{"compound": "SnCaNa2Br6", "space_group": "No. 146", "system": "Hg atom occupying a Na lattice site (site 2 of 2), 1 of 6 replaced", "method": "HSE06", "theoretical widest gap near the Fermi level [eV]": 1.937, "theoretical gap between filled and empty levels [eV]": 1.077, "net spin moment of the cell [μB]": 1, "largest spin moment on one atom [μB]": 0.427}
{"compound": "MnCu2SiSe4", "space_group": "No. 31", "system": "Ga atom occupying a Si lattice site, 1 of 4 replaced", "method": "HSE06", "theoretical widest gap near the Fermi level [eV]": 1.675, "theoretical gap between filled and empty levels [eV]": 0.000, "net spin moment of the cell [μB]": 19, "largest spin moment on one atom [μB]": 4.468}
{"compound": "YLa5O9", "space_group": "No. 157", "system": "Sr atom occupying a La lattice site (7-fold site), 1 of 10 replaced", "method": "PBEsol", "remark": "doubtful: the moment doesn't fit the electron count, so bands are partly filled on this k-mesh", "theoretical widest gap near the Fermi level [eV]": 3.940, "theoretical gap between filled and empty levels [eV]": 0.000}
{"compound": "Sn2Ge2S3Se5", "system": "In atom occupying a Ge lattice site (next to 2 S and 4 Se) in a sheet, 1 of 4 replaced", "method": "PBEsol", "theoretical widest gap near the Fermi level [eV]": 0.390, "theoretical gap between filled and empty levels [eV]": 0.000}
{"compound": "Al7InAs8", "space_group": "No. 25", "system": "neutral missing As atom (site 2 of 6), calculated in a cell of 32 atoms", "method": "HSE06", "remark": "doubtful", "theoretical widest gap near the Fermi level [eV]": 0.728, "net spin moment of the cell [μB]": 1}
{"compound": "Sb2Se2Te", "space_group": "No. 166", "system": "S atom occupying a Se lattice site, 1 of 14 replaced", "method": "B3PW91", "theoretical widest gap near the Fermi level [eV]": 1.143, "theoretical gap between filled and empty levels [eV]": 1.143}
{"compound": "Sn2AgScSe4", "space_group": "No. 10", "system": "neutral antisite Sc on the Sn sublattice (site 2 of 2), calculated in a cell of 32 atoms", "method": "r2SCAN", "theoretical widest gap near the Fermi level [eV]": 0.689, "theoretical gap between filled and empty levels [eV]": 0.000}
{"compound": "thortveitite-type indium disilicate", "system": "Li atom occupying an In lattice site, 1 of 6 replaced", "method": "HSE06", "theoretical widest gap near the Fermi level [eV]": 3.792, "theoretical gap between filled and empty levels [eV]": 0.103, "net spin moment of the cell [μB]": 2, "largest spin moment on one atom [μB]": 0.463}
{"compound": "TlRbClBr", "space_group": "No. 123", "method": "r2SCAN+rVV10", "theoretical widest gap near the Fermi level [eV]": 3.054, "theoretical gap between filled and empty levels [eV]": 3.054}
{"compound": "In4Se3S", "space_group": "Pm", "system": "neutral In interstitial, 32-atom cell", "method": "HSE06+D3(BJ)", "theoretical widest gap near the Fermi level [eV]": 1.006, "theoretical gap between filled and empty levels [eV]": 0.000}
{"compound": "wolframite-type nickel molybdate", "lab value": "band gap = 1.7 eV (polycrystal, 295 K, optical reflectance edge)", "method": "mBEEF", "remark": "not the ground state", "theoretical widest gap near the Fermi level [eV]": 1.257, "theoretical gap between filled and empty levels [eV]": 1.257}
{"compound": "MoW3S5Te3", "space_group": "No. 8", "method": "PBEsol", "theoretical widest gap near the Fermi level [eV]": 0.677, "theoretical gap between filled and empty levels [eV]": 0.677}
{"compound": "GeSi4", "space_group": "No. 141", "system": "Al atom occupying a Ge lattice site, 1 of 10 replaced", "lab value": "Si0.8Ge0.2 (alloy, amorphous): optical gap = 1.62 eV (film, hydrogenated (a-Si1-xGex:H), glow discharge)", "method": "GFN1-xTB (tight binding)", "theoretical widest gap near the Fermi level [eV]": 0.285, "theoretical gap between filled and empty levels [eV]": 0.000}
{"compound": "HfScLuO5", "space_group": "No. 36", "system": "vanadium atom occupying a Hf lattice site, 1 of 4 replaced", "method": "r2SCANh", "theoretical widest gap near the Fermi level [eV]": 2.467, "theoretical gap between filled and empty levels [eV]": 2.467, "net spin moment of the cell [μB]": 1, "largest spin moment on one atom [μB]": 0.828}
{"compound": "PbClBr", "space_group": "Pnma", "system": "In substituting for Pb, 1 in 8", "method": "HISS", "theoretical widest gap near the Fermi level [eV]": 1.683, "theoretical gap between filled and empty levels [eV]": 1.508, "net spin moment of the cell [μB]": 1, "largest spin moment on one atom [μB]": 0.397}
{"compound": "VSc3O6", "space_group": "No. 148", "method": "AM05", "theoretical widest gap near the Fermi level [eV]": 2.825, "theoretical gap between filled and empty levels [eV]": 0.000}
{"compound": "AlGa3Se4", "space_group": "No. 156", "system": "In atom occupying an Al lattice site (site 2 of 2), 12.5% In doping", "method": "HSE06+D3", "theoretical widest gap near the Fermi level [eV]": 1.905, "theoretical gap between filled and empty levels [eV]": 1.905}
{"compound": "NiMnCa3O6", "space_group": "No. 167", "system": "neutral missing Ni atom, calculated in a cell of 44 atoms", "method": "HSE06", "remark": "not the ground state", "theoretical widest gap near the Fermi level [eV]": 3.245, "theoretical gap between filled and empty levels [eV]": 0.146, "net spin moment of the cell [μB]": 16, "largest spin moment on one atom [μB]": 2.703}
{"compound": "K2NaSbCl6", "space_group": "R3", "system": "neutral K vacancy (site 1 of 2), 30-atom cell", "method": "RS-DDH", "theoretical widest gap near the Fermi level [eV]": 2.845, "theoretical gap between filled and empty levels [eV]": 2.132, "net spin moment of the cell [μB]": 1, "largest spin moment on one atom [μB]": 0.216}
{"compound": "MgSnAt4", "system": "neutral At vacancy (next to 1 Mg and 2 Sn) in a sheet, 36-atom cell", "method": "HSE06", "remark": "doubtful", "theoretical widest gap near the Fermi level [eV]": 0.985}
{"compound": "SrCF", "space_group": "No. 12", "method": "mBJ", "theoretical widest gap near the Fermi level [eV]": 5.043, "theoretical gap between filled and empty levels [eV]": 5.043}
{"compound": "AlBNP", "space_group": "No. 26", "method": "HSE06", "theoretical widest gap near the Fermi level [eV]": 1.584, "theoretical gap between filled and empty levels [eV]": 1.584}
{"compound": "Be2ZnTe3", "space_group": "Cc", "system": "neutral Be-on-Zn antisite, 36-atom cell", "method": "B1WC", "theoretical widest gap near the Fermi level [eV]": 2.775, "theoretical gap between filled and empty levels [eV]": 2.775}
{"compound": "AlIn3Cu4O8", "space_group": "No. 12", "system": "neutral missing In atom (site 1 of 2), calculated in a cell of 32 atoms", "method": "HSE06", "remark": "doubtful: the run may have ended in a false, metastable or unconverged electronic or spin state", "theoretical widest gap near the Fermi level [eV]": 0.670, "theoretical gap between filled and empty levels [eV]": 0.604, "net spin moment of the cell [μB]": 1, "largest spin moment on one atom [μB]": 0.488}
{"compound": "LuLiS2", "space_group": "No. 166", "method": "HSE12s", "theoretical widest gap near the Fermi level [eV]": 3.032, "theoretical gap between filled and empty levels [eV]": 3.032}
{"compound": "Na2AcYS4", "space_group": "P2/m", "system": "neutral S vacancy (next to 1 Ac, 3 Na and 2 Y), 32-atom cell", "method": "HSE06", "theoretical widest gap near the Fermi level [eV]": 2.562, "theoretical gap between filled and empty levels [eV]": 0.643}
{"compound": "BaCa3Se4", "space_group": "P4/mmm", "system": "neutral Ca vacancy (site 2 of 2), 32-atom cell", "method": "r2SCAN", "remark": "doubtful: the moment doesn't fit the electron count, so bands are partly filled on this k-mesh", "theoretical widest gap near the Fermi level [eV]": 2.428, "theoretical gap between filled and empty levels [eV]": 0.000}
{"compound": "In2GaAl3As6", "space_group": "P31m", "system": "neutral In-on-Al antisite, 36-atom cell", "method": "HSE06", "theoretical widest gap near the Fermi level [eV]": 1.540, "theoretical gap between filled and empty levels [eV]": 1.540}
{"compound": "CdBi2PbO6", "space_group": "R3", "system": "N substituting for O (site 1 of 2), 1 in 24", "method": "HISS", "remark": "doubtful: the cells may differ in a second way, such as a distortion that only some of them made, so their differences needn't come from the stated change", "theoretical widest gap near the Fermi level [eV]": 2.739, "theoretical gap between filled and empty levels [eV]": 2.739}
{"compound": "HP2-SiS2", "space_group": "P21/c", "system": "Ge substituting for S (site 3 of 6), 1 in 24", "method": "r2SCAN+D3(BJ)", "theoretical widest gap near the Fermi level [eV]": 2.042, "theoretical gap between filled and empty levels [eV]": 2.042}
{"compound": "davemaoite (calcium metasilicate)", "space_group": "No. 221", "system": "Ru atom occupying a Si lattice site, 1 of 7 replaced", "method": "DD-PBE0", "remark": "doubtful: the run may have ended in a false, metastable or unconverged electronic or spin state", "theoretical widest gap near the Fermi level [eV]": 1.966, "theoretical gap between filled and empty levels [eV]": 0.000}
{"compound": "potassium niobate", "space_group": "No. 99", "method": "r2SCAN", "theoretical widest gap near the Fermi level [eV]": 2.003, "theoretical gap between filled and empty levels [eV]": 2.003}